Computed values

formula; symmetry; case; method; remark; result; measured
Cu₄₉TcGe₆; Pmm2; -; r²SCAN; -; mean atomic volume 11.9 A^3/atom; -
Bi₂NiBa₅; Pbam; -; r2SCAN+rVV10; -; computed VBM–CBM gap 0.00 eV; -
Si (elemental silicon); I4̄3m; -; r²SCAN; -; "ρ_calc 2.11 g/cm^3; ΔE vs. competing phases 108 meV atom⁻¹; atomisation energy per atom 4.56 eV/atom"; Si (Fd-3m): density = 2.34 g/cm³ (approximate), cohesive energy = 456 kJ/mol (heat of atomization)
CoBaN; Pnma; -; r²SCAN; -; net magnetic moment μ 0.60 μB/atom; -
Cs₂SiSb₂; C2/c; -; the study of doping limits (r2SCAN+rVV10, against HSE06's band edges); -; "E_pin(p-type) − E_VBM -0.70 eV; CBM energy minus n-type Fermi-level pinning energy -0.38 eV"; -
Na₂MgAl₂SiO₁₂P₂; I4₁/acd; -; r²SCAN; -; "modulus of elasticity in shear 92 GPa; modulus of elasticity 229 GPa"; -
CaGeO₃ (calcium metagermanate); I4₁/a; -; HSE; -; heat of formation -2.39 eV/atom; CaGeO3 (triclinic, P-1): formation enthalpy = -1285.3 kJ/mol (298 K)
Li4Mn2TiSnO8; P4122; ion: Li, by: vacancy, directions: 3; a search for hops corrected in HSE06 (with a learned potential, which alone relaxed some or all structures); -; HSE06 migration energy for three-dimensional vacancy-mediated Li diffusion 0.26 eV; -
rock-salt scandium mononitride; -; H interstitial defect; r²SCAN; may include the filling of a band; binding energy of a single interstitial H atom -1.06 eV; -
TiSmO₂N; Pmn2₁; -; HSE; 4f levels left out; computed VBM–CBM gap 2.82 eV; -
Ga₂SiO₅; C2/m; -; HSE; -; "computed minimum vertical gap between the valence and conduction bands 4.69 eV; ρ_calc 4.27 g/cm^3"; -
TiSi₂O₆; C2/c; -; r²SCAN; -; mean atomic volume 11.6 A^3/atom; -
Li₄OCl₂; I4/mmm; -; r²SCAN; -; heat of formation -2.02 eV/atom; -
Co₅FeTi₂ (001); P4/mmm; -; r²SCAN; -; surface energy γ 2.51 J m⁻²; -
TlAl3P4S16; P-4; -; HSE06+D3; -; computed VBM–CBM gap 2.67 eV; -
Nb₂AuS₄ (0001); R3̄m; -; r2SCAN+rVV10; -; surface energy γ 0.24 J m⁻²; -
GaOF; P4₁2₁2; spin-paired calculation; r2SCAN+rVV10; -; mean atomic volume 10.8 A^3/atom; -
Sr4Pb4FeGa3V4O24; P-43m; -; HSE; -; "maximum atomic magnetic moment μ_max 4.00 Bohr magnetons; magnetization 0.00 T"; -
Zr₈C₅O₄; P2₁/m; -; r²SCAN; -; net magnetic moment μ 0.00 μB/atom; -
Cu₃Ni₄V₂ (001); C2/m; -; r²SCAN; -; surface energy γ 1.60 J m⁻²; -
W₉TeO₃₀; P2₁/m; spin-paired calculation; HSE; -; mean atomic volume 13.7 A^3/atom; -
Zr3SbO8; P1; -; r²SCAN; -; net magnetic moment μ 0.00 μB/atom; -
CrVO4-type aluminum orthophosphate; -; -; r²SCAN; -; mean atomic volume 9.7 A^3/atom; AlPO4 (P3121): volume = 12.89 Å³/atom (diffraction)
scheelite-type calcium tungsten oxide; -; -; r²SCAN; -; bulk modulus 84 GPa; bulk modulus = 77.28 GPa (tetragonal, 295 K, adiabatic, Hill average of single-crystal elastic constants)